Computed values

| Compound | Space group | System | Theory | Remark | Result | experiment |
|---|---|---|---|---|---|---|
| monoclinic U2N3I3 | Pm, #6 | - | rVV10 | doubtful | average DOS within approximately ±0.2 eV of the Fermi level 0.743 states/eV per atom; spin polarization near E_F 26.31 % | - |
| orthorhombic Y3LaAs4 | Cmmm, #65 | - | hybrid DFT (HSE06) | - | average DOS within approximately ±0.2 eV of the Fermi level 0.044 states/eV per atom | - |
| tetragonal Zn3Au2Ni3 | P-4m2, #115 | ε_[001] = +1.5%, uniaxial | WC | - | average DOS within approximately ±0.2 eV of the Fermi level 0.423 states/eV per atom | - |
| BaPd2P2 | C2/m | at 3 GPa | BLYP | doubtful | average DOS within approximately ±0.2 eV of the Fermi level 0.409 states/eV per atom | - |
| gamma-AlTi | P4/mmm, #123 | ε_[001] = +0.5%, uniaxial | SCAN+rVV10 | - | average DOS within approximately ±0.2 eV of the Fermi level 0.759 states/eV per atom; average Fermi velocity 4.171 10⁵ m/s; E_strained − E_unstrained 0.221 meV/atom; uniaxial stress σ (positive in tension) 0.792 GPa | - |
| monoclinic Ti3TaP4 | C2, #5 | at p = 16 GPa | SCAN | - | average DOS within approximately ±0.2 eV of the Fermi level 0.796 states/eV per atom | - |
| hexagonal ordered Hf0.5Ti0.5As0.5P0.5 | P6_3mc, #186 | - | DFT (r2SCAN) | - | average DOS within approximately ±0.2 eV of the Fermi level 0.298 states/eV per atom; G_H 90.95 GPa; aggregate Young's modulus Y (VRH) 223.8 GPa; elastic stiffness c11 224.7 GPa; elastic stiffness c12 81.95 GPa; elastic stiffness c13 95.88 GPa | - |
| tetragonal CuAuPt4Co2 | P4mm, #99 | (110) in-plane biaxial strain of +1.5% | DFT (PBEsol) | - | average DOS within approximately ±0.2 eV of the Fermi level 0.885 states/eV per atom; spin polarization near E_F -47.04 %; max. atomic spin moment m_s 1.970 μ_B; E_strained − E_unstrained 4.655 meV/atom; mean in-plane stress (negative in compression) 3.416 GPa | - |
| ζ′-SnAu5 | - | (0001) in-plane biaxial strain of +3%, no out-of-plane cell relaxation | optB88-vdW | doubtful: the k-mesh, or the interpolation on it, may be too coarse | average DOS within approximately ±0.2 eV of the Fermi level 0.324 states/eV per atom | - |
| Sc4CoAg2Ga | R-3m | on the lattice of Sc4CoCu2Ga | hybrid DFT (HSE06) | - | average DOS within approximately ±0.2 eV of the Fermi level 0.480 states/eV per atom | - |
| W | - | - | DFT (PBEsol) | - | average DOS within approximately ±0.2 eV of the Fermi level 0.460 states/eV per atom; average Fermi velocity 8.183 10⁵ m/s; energy per atom referenced to the Pm-3n structure -100.3 meV/atom | - |
| tetragonal MnCrV4 | P4/mmm, #123 | (100) in-plane biaxial strain of +2.4% | hybrid DFT (HSE06) | - | average DOS within approximately ±0.2 eV of the Fermi level 0.540 states/eV per atom | - |
| Au5NiSb | P4/mmm | - | vdW-DF3-opt1 | - | average DOS within approximately ±0.2 eV of the Fermi level 0.530 states/eV per atom | - |
| orthorhombic MnB2 | Pmmn, #59 | - | optPBE-vdW | - | average DOS within approximately ±0.2 eV of the Fermi level 0.524 states/eV per atom; spin polarization near E_F -12.52 %; max. atomic spin moment m_s 0.342 μ_B | MnB2 (P6/mmm): ordered moment 2.6 μB (for Mn, by neutron diffraction) |
| cubic Cu4TaMg | F-43m, #216 | (001) in-plane biaxial strain of -0.75% | DFT (PBEsol) | - | average DOS within approximately ±0.2 eV of the Fermi level 0.697 states/eV per atom; E_strained − E_unstrained 1.104 meV/atom; mean in-plane stress (negative in compression) -1.665 GPa | - |
| tetragonal ordered Ga0.25Sc0.25In0.5N | I-4m2, #119 | - | vdW-DF3-opt1 | - | average DOS within approximately ±0.2 eV of the Fermi level 0.051 states/eV per atom | - |